Computed values

C₄H₁₀N₄Se₂ in P1̄, triclinic, at 4 GPa by r2SCAN+D3(BJ)-ATM -> mean atomic volume 8.8 A^3/atom
Pb₃Cd₂S₃Te₂ in R3m, rhombohedral, +3% uniaxial strain along [1-100] by GGA-PBEsol -> mean atomic volume 26.3 A^3/atom
LaYIn₂O₆ in P4/mmm, tetragonal by GGA-PBEsol -> mean atomic volume 13.8 A^3/atom
Cs2PdBi2 in Cmcm by HSE -> mean atomic volume 42.4 A^3/atom
Hf₃Sn in Pm3̄n, cubic by WC -> mean atomic volume 21.1 A^3/atom
Zr₂TiS₂Se₄ in P3m1, trigonal by r2SCAN+D3(BJ) -> mean atomic volume 23.4 A^3/atom
ordered GaAs₀.₄Sb₀.₆ in I4̄m2, tetragonal, +2.4% uniaxial strain along [110] by HSE -> mean atomic volume 26.7 A^3/atom
Ba2CdIn7 in P-4m2 by PET-OMAD-S (machine-learned potential) -> mean atomic volume 28.8 A^3/atom
WAlO₄ in C2/m, monoclinic by PET-MAD-S 1.6 (machine-learned potential) -> mean atomic volume 9.9 A^3/atom [lab value: volume = 9.78 Å³/atom (diffraction)]
KGaGeO₄ in C2, monoclinic by r²SCAN -> mean atomic volume 16.3 A^3/atom
Pt₃Pd₂Cu in P3̄m1, trigonal by PET-OMat-S (machine-learned potential) -> mean atomic volume 14.9 A^3/atom
ordered GaTe₀.₅Se₀.₅ in Ima2, orthorhombic, +1.5% biaxial strain in the (001) plane by rMS-RPBEl -> mean atomic volume 27.4 A^3/atom
Na2Ba2UO2S4 in P-1 by GGA-PBEsol -> mean atomic volume 22.7 A^3/atom [lab value: volume = 22.92 Å³/atom (100 K, diffraction)]
Bi2Si2O7 in C2/m, -0.5% biaxial strain in the (001) plane by GGA-PBEsol -> mean atomic volume 13.9 A^3/atom
HfW₃C₂N₂ in R3̄m, rhombohedral by r²SCAN -> mean atomic volume 10.7 A^3/atom
Nb₅Mo₃ in P4/mmm, tetragonal, -0.8% uniaxial strain along [001] by GGA-PBEsol -> mean atomic volume 16.5 A^3/atom
BeHgCuS3 in Imm2 by GGA-PBEsol -> mean atomic volume 18.2 A^3/atom
selenium monosulfide in P1, triclinic, +1% biaxial strain in the (001) plane by r2SCAN+D3(BJ) (remark: doubtful: it relaxed to a cell whose proportions differ from the given one's by over 8%) -> mean atomic volume 26.4 A^3/atom
Sc₃CuO in Cmcm, orthorhombic, at 3 GPa by MACE-MPA-0 (machine-learned potential) -> mean atomic volume 15.8 A^3/atom
BaAl4Se7 in C2/c by r²SCAN -> mean atomic volume 29.1 A^3/atom [lab value: BaAl4Se7 (Pc): volume = 25.32 Å³/atom (93 K, diffraction)]
BeSiSb₂ in Aem2, orthorhombic by r²SCAN -> mean atomic volume 24.7 A^3/atom
magnesium boron nitride in P4/mmm, tetragonal, +1% uniaxial strain along [001] by MS1 -> mean atomic volume 10.8 A^3/atom [lab value: unstrained Mg3BN3 (P63/mmc): volume = 12.46 Å³/atom (diffraction)]
Zn7S5SeTe in R3m by r²SCAN -> mean atomic volume 21.2 A^3/atom
Y₃Ga₂PbGe in Cm, monoclinic by GGA-PBEsol -> mean atomic volume 23.0 A^3/atom